First-principles data

* Au2GeSe3 [Cmc2_1], (100) biaxial strain, ε = +1.5%: SevenNet-l3i5+D3(BJ) (machine-learned potential) volume 24 Å³ per atom
* HgSeSnTe [P4/mmm]: RPA@r2SCAN ΔHf -0.2 eV/atom
* BRh6Sc2 [Fm-3m]: LDA mean density of states in a window of roughly ±0.2 eV centred on EF 0.644 states/eV per atom
* Cs2I5Sc [P4/mmm]: r2SCAN elastic stiffness constant C33 31.96 GPa, elastic stiffness constant C44 2.97 GPa, isotropic Poisson ratio (VRH) 0.299, polycrystalline longitudinal sound velocity 1.960 km s⁻¹, transverse elastic wave velocity in the polycrystal 1.049 km s⁻¹, Debye temperature derived from elastic moduli 94.17 K
* AgCuHgSe4Sn [Aem2]: r2SCAN volume 27 Å³ per atom
* AlCu2FeO4 [P-3m1]: r2SCAN magnetic moment per atom 0.6 Bohr magnetons per atom
* Hf2NbS8Zr [P3m1], -1.6% strain applied along the [1-100] axis: rev-vdW-DF2 mean density of states in a window of roughly ±0.4 eV centred on EF 0.235 states/eV per atom, energy difference ΔE with respect to the unstrained lattice 2.415 meV per atom, σ (uniaxial, tension positive) -2.207 GPa
* TiTe3 [P4/mmm], on the lattice of SnTe3: r2SCAN mean density of states in a window of roughly ±0.2 eV centred on EF 0.541 states/eV per atom, spin polarisation near the Fermi level 48.11 %, largest atomic spin magnetic moment 1.670 Bohr magnetons
* Rh2ScTe2Y [P-4m2]: MS2 calculated smallest direct gap 0.521 eV
* delta-TaN [Fm-3m], at 5 GPa: OFR2 volume 10 Å³ per atom [experimental value: TaN (P6/mmm) at ambient pressure: volume 11.28 Å³/atom (diffraction)]
* chalcopyrite cadmium silicon arsenide: r2SCAN Hill-averaged shear modulus GH 34.71 GPa, Young's modulus (Voigt–Reuss–Hill average) 89.05 GPa, elastic stiffness constant C11 104.9 GPa, elastic stiffness constant C12 49.35 GPa, elastic stiffness constant C13 54.67 GPa
* NiO3Sc [Pnma], spin-polarized, FM: HSE06 magnetic moment per atom 0.2 Bohr magnetons per atom
* Ba2SeH2 [I4/mmm], +0.8% uniaxial strain along [100]: ωB97X calculated band gap 7.6 eV
* Nb4Ti [I4/m], at 6 GPa: r2SCAN mean density of states in a window of roughly ±0.2 eV centred on EF 1.444 states/eV per atom
* TiSiP [P4/nmm]: HSE06 mean density of states in a window of roughly ±0.2 eV centred on EF 0.255 states/eV per atom
* FGeO3PbRb [P-6m2], at the lattice parameters of CsPbGeO3F: r2SCAN0 calculated smallest direct gap 5.661 eV
* Se4WZr [Cmm2]: GFN1-xTB (tight binding) (remark: doubtful: it relaxed to a cell whose proportions differ from the given one's by over 8%; without LO-TO splitting) maximum zone-center phonon frequency (no LO-TO splitting) 259 cm-1
* Hg5S4Te2Zn [P3m1]: PET-MAD-S 1.6+D3(BJ) (machine-learned potential) elastic stiffness constant C44 11.66 GPa, isotropic Poisson ratio (VRH) 0.379, polycrystalline longitudinal sound velocity 3.104 km s⁻¹, transverse elastic wave velocity in the polycrystal 1.371 km s⁻¹, Debye temperature derived from elastic moduli 152.9 K
* MgPbSe2 [P4/mmm]: HSE06 (remark: doubtful: it includes the strain energy of another functional's geometry) ΔHf -0.5 eV/atom
* CoPt2Cu2 [P-3m1]: AM05 mean density of states in a window of roughly ±0.2 eV centred on EF 0.806 states/eV per atom, spin polarisation near the Fermi level -54.24 %, largest atomic spin magnetic moment 1.850 Bohr magnetons
* ilmenite-type zinc metagermanate, (11-20) biaxial strain, ε = -0.75%: PET-MAD-S 1.6 (machine-learned potential) volume 10 Å³ per atom
* Au2CuIn [Fm-3m]: optB88-vdW calculated band gap 0.0 eV
* NaHS [Aem2], on the lattice of AgHS: rSCAN orientationally averaged effective hole mass (harmonic average) 1.159 mₑ
* Cl6CuNiTl2 [P-3m1]: r2SCAN (remark: doubtful) magnetic moment per atom 0.3 Bohr magnetons per atom